{"formula": "In3Al3S2Te4", "sg": "Cm", "xc": "rev-vdW-DF2", "theoretical smallest direct gap [eV]": 1.072}
{"formula": "Sb4SiSe8", "sg": "No. 216", "xc": "PBEsol", "theoretical smallest direct gap [eV]": 1.028}
{"formula": "thiourea (CH4N2S) phase VI", "case": "under an applied pressure of 6 GPa", "xc": "HSE06+D3", "theoretical smallest direct gap [eV]": 4.124, "hole mass (harmonic mean over directions) [m_e]": 1.381}
{"formula": "antiperovskite Ca3SnO", "sg": "Pm-3m", "case": "+0.75% biaxial strain in the (110) plane", "xc": "r2SCAN", "remark": "doubtful: the gap is so narrow that the bands may be crossed or inverted", "theoretical smallest direct gap [eV]": 0.139}
{"formula": "SnCl2", "sg": "Pnma", "case": "on the lattice of SnBr2", "xc": "HSE12s", "theoretical smallest direct gap [eV]": 3.667, "experimental value": "unstrained SnCl2 (Pnma): band gap = 3.9 eV (300 K, diffuse reflectance)"}
{"formula": "YRhH6", "sg": "No. 166", "case": "uniaxial strain ∥ [0001]: -1%", "xc": "PBE0", "theoretical smallest direct gap [eV]": 3.701}
{"formula": "MgHg2ZnTe4", "sg": "No. 115", "case": "uniaxial strain ∥ [001]: -1%", "xc": "WC", "theoretical smallest direct gap [eV]": 0.471}
{"formula": "Hg3Zn3SSe5", "sg": "P3m1", "xc": "HSE06", "theoretical smallest direct gap [eV]": 0.611}
{"formula": "Mg4Hg3S6Se", "sg": "R3m", "xc": "mBJ", "theoretical smallest direct gap [eV]": 1.511}
{"formula": "C4H6O2", "sg": "P21/c", "case": "at 6 GPa", "xc": "evGW0@r²SCAN", "theoretical smallest direct gap [eV]": 8.629}
{"formula": "stannite Cu2HgSiTe4", "xc": "HSE06", "theoretical smallest direct gap [eV]": 0.872}
{"formula": "Rb2SiH6", "sg": "No. 225", "case": "-3% (111) biaxial strain, out-of-plane dimension fixed", "xc": "rSCAN", "theoretical smallest direct gap [eV]": 2.931}
{"formula": "LaZnGeI", "sg": "No. 166", "case": "biaxial ε_∥ = +2.4%, (0001) plane", "xc": "rev-vdW-DF2", "theoretical smallest direct gap [eV]": 0.386}
{"formula": "LaBi2O4Cl", "sg": "P4/mmm", "xc": "HSE06", "theoretical smallest direct gap [eV]": 2.835, "experimental value": "LaBi2O4Cl (P21/c): band gap = 2.79 eV (powder, optical absorption edge)"}
{"formula": "MgCd4O5", "sg": "I4/m", "case": "+1% uniaxial strain along [100]", "xc": "HSE06", "theoretical smallest direct gap [eV]": 2.532, "energy relative to the unstrained cell [meV/atom]": 0.486, "uniaxial stress, positive in tension [GPa]": 1.355}
{"formula": "rock-salt aluminum nitride", "case": "uniaxial strain ∥ [110]: -3%", "xc": "HSE06", "theoretical smallest direct gap [eV]": 7.487, "hole mass (harmonic mean over directions) [m_e]": 0.557, "energy relative to the unstrained cell [meV/atom]": 14.71, "uniaxial stress, positive in tension [GPa]": -19.65, "experimental value": "AlN (F-43m): smallest direct gap = 5.93 eV (film, spectroscopic ellipsometry)"}
{"formula": "CsRbNaAs", "sg": "No. 186", "case": "under an applied pressure of 4 GPa", "xc": "DD-r²SCANH", "theoretical smallest direct gap [eV]": 1.657}
{"formula": "ZrHgS2", "sg": "No. 166", "xc": "HSE06", "theoretical smallest direct gap [eV]": 0.702}
{"formula": "Zn5HgSe3Te3", "sg": "No. 156", "case": "under +6.75% shear between [11-20] and [1-100]", "xc": "HSE06", "theoretical smallest direct gap [eV]": 0.977, "energy relative to the unstrained cell [meV/atom]": 8.912, "shear stress [GPa]": 1.519}
{"formula": "MgSn2I6", "sg": "C2/m", "xc": "HSE06", "theoretical smallest direct gap [eV]": 2.889, "hole mass (harmonic mean over directions) [m_e]": 1.005}
{"formula": "ScAgSe2", "sg": "P3m1", "xc": "PBEsol", "theoretical smallest direct gap [eV]": 1.383}
{"formula": "Tl2GeI4", "sg": "I4/mmm", "xc": "HLE17", "theoretical smallest direct gap [eV]": 1.264}
{"formula": "InGaN2", "sg": "Pmc21", "xc": "TPSS", "theoretical smallest direct gap [eV]": 0.332, "experimental value": "In0.5Ga0.5N (alloy, wurtzite, P63mc): band gap = 1.75 eV (film, 295 K, optical absorption)"}
{"formula": "Cs2CuBrCl6", "sg": "No. 139", "case": "under +3% shear between [001] and [100]", "xc": "HLE17", "theoretical smallest direct gap [eV]": 0.707}